{"formula": "Bi₄Sb₂S₉", "case": "atomically thin sheet", "xc": "BLYP", "ionization energy [eV]": 5.7}
{"formula": "wurtzite gallium(III) nitride", "sg": "P6₃mc", "case": "Mn substitutional on Ga, 1/18 substitution", "xc": "DFT-PBEsol", "a-axis length [Å]": 3.184, "unit-cell edge length c [Å]": 5.195, "average bond length at the dopant site (4 nearest neighbors) [Å]": 1.960, "volume change per atom [%]": 0.195}
{"formula": "tetragonal cadmium(II) oxide", "sg": "P4₂/mnm", "case": "neutral O vacancy, 32-atom supercell", "xc": "hybrid DFT (HSE06)", "theoretical max. energy gap near E_F [eV]": 1.792, "theoretical energy gap between occupied and unoccupied states [eV]": 1.792, "experiment": "CdO (Fm-3m): optical gap = 2.29 eV (polycrystal, direct, Burstein-shifted, electron concentration 0.9 to 1.6e20 cm-3, photocurrent quantum yield spectra)"}
{"formula": "RuIrSi4", "sg": "R-3m", "case": "(11-20) surface, 6.0 Å film", "xc": "DFT-PBE", "WF [eV]": 4.7}
{"formula": "TaN", "case": "(11-20) film, about 7 Å thick, with Nb for the outermost Ta", "xc": "DFT (LDA)", "mean nearest-neighbour distance [Å]": 2.123, "thickness d from the bottommost to the topmost atom [Å]": 5.678, "separation between a replacement atom and the closest atom in the rest of the thin film [Å]": 2.044}
{"formula": "monoclinic MoWO₄Br₄", "sg": "Pm", "case": "atomically thin sheet, 1-layer-thick film", "xc": "optB88-vdW", "energy of cleavage [J m⁻²]": 0.2}
{"formula": "monoclinic Pt₂Ni₂GeSi₃", "sg": "Pm", "xc": "optB88-vdW", "theoretical E_gap [eV]": 0.0}
{"formula": "AlGa3Sb4", "sg": "P-43m", "xc": "DFT-PBE", "density [g/cm3]": 4.996, "mean nearest-neighbour distance [Å]": 2.692, "a-axis length [Å]": 6.218, "average distance between Al and its 4 nearest neighbours [Å]": 2.694, "average distance between Ga and its 4 nearest neighbours [Å]": 2.692}
{"formula": "cubic Ni₂GaAl intermetallic", "sg": "Fm3̄m", "xc": "DFT (r2SCAN)", "V/N [Å³/atom]": 12}
{"formula": "WMoO6", "sg": "Pm", "case": "sheet, 2 layers", "xc": "PBE0@PBE", "theoretical E_g (direct) [eV]": 3.868}
{"formula": "MgZnCl₄ (magnesium zinc chloride)", "case": "Cu substitutional on Zn in a sheet, dopant: Cu, 16.7%", "xc": "AM05", "ionization energy [eV]": 7.0}
{"formula": "orthorhombic NbW₂ intermetallic", "sg": "Fmmm", "case": "(1 0 0) face, 6.4 Å thick layer", "xc": "DFT-PBEsol", "remark": "doubtful: it includes the strain energy of another functional's geometry", "surface energy σ [J m⁻²]": 4.0}
{"formula": "W3MoSe4Te4", "sg": "Cm", "xc": "HSEsol", "theoretical max. energy gap near E_F [eV]": 1.066, "theoretical energy gap between occupied and unoccupied states [eV]": 1.066}
{"formula": "cubic palladium", "sg": "Fm3̄m", "case": "neutral H at an interstitial site, 27 atoms per supercell, pure elements as reference", "xc": "DFT-PBEsol", "defect formation enthalpy ΔH_f [eV]": -0.3}
{"formula": "tetragonal PtAl intermetallic", "sg": "P4/mmm", "case": "(1 1 0) face, 13.7 Å thick layer", "xc": "AM05", "WF [eV]": 4.8}
{"formula": "monoclinic FePt₂Ag intermetallic", "sg": "C2/m", "xc": "DFT (r2SCAN)", "magnetic moment per atom [μ_B/atom]": 1.1}
{"formula": "hcp Au", "sg": "P63/mmc", "xc": "vdW-DF-cx", "remark": "doubtful", "D(E) averaged from about 0.4 eV below to about 0.4 eV above E_F [states/eV per atom]": 0.273}
{"formula": "orthorhombic WMo₂ReS₈ (tungsten molybdenum rhenium sulfide)", "sg": "Imm2", "xc": "optB88-vdW", "D(E) averaged from about 0.4 eV below to about 0.4 eV above E_F [states/eV per atom]": 0.251}
{"formula": "tetragonal YSc₄N₅ (yttrium scandium nitride)", "sg": "I4/mmm", "case": "(1 1 0) face, 4.6 Å thick layer", "xc": "DFT-PBEsol", "mean nearest-neighbour distance [Å]": 2.131, "film thickness (nucleus to nucleus) [Å]": 2.451, "shortest interatomic distance [Å]": 2.077}
{"formula": "monoclinic Al₄P₃As", "sg": "Pm", "xc": "DFT (r2SCAN)", "a-axis length [Å]": 6.403, "b-axis lattice constant [Å]": 3.898, "unit-cell edge length c [Å]": 6.748, "angle between the a and c axes of the conventional cell [deg]": 90.00}
{"formula": "In2GaAs2Sb", "sg": "P3m1", "case": "(11-20) surface, 4.3 Å film", "xc": "r²SCAN+D4", "ionization energy [eV]": 5.2}
{"formula": "FeCu4Al5", "sg": "P4/mmm", "xc": "DFT (LDA)", "theoretical E_gap [eV]": 0.0}
{"formula": "orthorhombic ZrTi₂C₃ (zirconium titanium carbide)", "sg": "Immm", "xc": "DFT-PBE", "D(E) averaged from about 0.4 eV below to about 0.4 eV above E_F [states/eV per atom]": 0.169, "unscreened plasma energy averaged over polarisation directions [eV]": 3.313, "directionally averaged resistivity–mean free path product [10⁻¹⁶ Ω m²]": 26.84, "mixing energy relative to ZrC and TiC in the Fm3̄m structure [meV atom⁻¹]": 67.25}
{"formula": "monoclinic yttrium niobate", "sg": "P2/c", "xc": "revPBE", "theoretical E_g (direct) [eV]": 3.754, "experiment": "YNbO4 (monoclinic fergusonite, C2/c): band gap = 4.56 eV (powder, 300 K, diffuse reflectance)"}
{"formula": "trigonal TiMoN (titanium molybdenum nitride)", "sg": "P3m1", "xc": "PET-OMat-S (machine-learned potential)", "C44 [GPa]": 70.52, "ν (Hill average)": 0.300, "v_L (polycrystal) [km/s]": 7.129, "S-wave velocity of the polycrystalline material [km/s]": 3.808, "Debye temperature from elastic constants [K]": 548.6}
{"formula": "tetragonal NiAl₄ intermetallic", "sg": "I4/m", "case": "(1 1 0) face, 8.6 Å thick layer", "xc": "DFT-PBE", "D(E) averaged from about 0.2 eV below to about 0.2 eV above E_F [states/eV per atom]": 0.450}
{"formula": "tetragonal potassium tetrafluoropalladate(II)", "sg": "I4/mmm", "case": "(0 0 1) face, 6.4 Å thick layer", "xc": "revPBE", "theoretical E_gap [eV]": 0.0}
{"formula": "AgRu", "sg": "P-6m2", "case": "(11-20) surface, 4.0 Å film", "xc": "DFT-PBEsol", "D(E) averaged from about 0.2 eV below to about 0.2 eV above E_F [states/eV per atom]": 1.635}
{"formula": "monoclinic Ge₂SeTe", "sg": "P2₁/m", "xc": "r²SCAN+rVV10", "conduction-band effective mass [m0]": 0.24}
{"formula": "YInAlGaO6", "sg": "R3", "case": "Zn substituting for In, 1 in 4", "xc": "DFT-PBEsol", "theoretical max. energy gap near E_F [eV]": 2.910, "theoretical energy gap between occupied and unoccupied states [eV]": 0.000}
{"formula": "Li2AgSn", "sg": "F-43m", "xc": "DFT-PBE", "V/N [Å³/atom]": 18, "experiment": "volume = 17.58 Å³/atom (diffraction)"}
{"formula": "TaAs", "sg": "I41md", "case": "(110) surface, 6.1 Å film", "xc": "hybrid DFT (HSE06)", "theoretical E_g (direct) [eV]": 0.181}